| compound | symmetry | system | functional | result |
|---|---|---|---|---|
| SrCdPF | P4/nmm, no. 129 | - | r²SCAN+rVV10 | bulk modulus 60 GPa |
| cadmium scandium indium telluride CdSc₇In₈Te₁₆ | C2/m, no. 12 | Hᵢ | r²SCAN+rVV10 | binding energy of one added H atom -0.98 eV; volume that one added H atom takes up -13.1 Å³; change of the cell's net moment with one H atom added 0.00 μB |
| MgAs₂O₆ | P4₂/mnm, no. 136 | - | DFT (r2SCAN) | computed least direct gap 1.50 eV |
| Ti₅Fe₄In₂ intermetallic | Cmmm, no. 65 | - | DFT (r2SCAN) | volume 15.6 Å³ per atom |
| Sc₄Zr₂Ti₃Al₁₉ intermetallic | P4/mmm, no. 123 | pH: 7 | a Pourbaix diagram (r²SCAN, with tabulated energies of ions and oxides) | driving force to decompose in water at pH 7 and 0 V 4.35 eV per atom; share of its atoms other than O and H that dissolve or leave as gas at pH 7 and 0 V 0.00 %; volume of the solids with oxygen that it turns into at pH 7 and 0 V, over its own 2.5 |
| La₇Ti₈Sb₈O₄₅(BO₃) | P3, no. 143 | - | hybrid DFT (HSE06) | magnetic moment 0.00 μB per atom |
| Cd15PdTe15 | Pmn21 | - | DFT (r2SCAN) | formation energy -0.53 eV per atom |
| NaFe(CO₃)(SeO₃) | R3, no. 146 | - | r²SCAN+U+rVV10 | formation energy -1.48 eV per atom |
| hafnium nickel antimonide Hf₃Ni₄Sb₄ | I4̄2m, no. 121 | - | DD-r²SCANH with spin-orbit coupling | excess of the least direct gap over the band gap by DD-r2SCANH 0.35 eV |
| lanthanum hafnium nitride LaHf₂N₄ | P2₁/c, no. 14 | spin-unpolarized | DFT (r2SCAN) | formation energy -1.59 eV per atom |
| magnesium rhodium copper antimonide Mg₂RhCuSb₂ | P4̄m2, no. 115 | - | r²SCAN+rVV10 | formation energy -0.46 eV per atom |
| thallium yttrium tungsten oxide TlYW₂O₈ | I4̄, no. 82 | - | DFT (r2SCAN) | magnetic moment 0.00 μB per atom |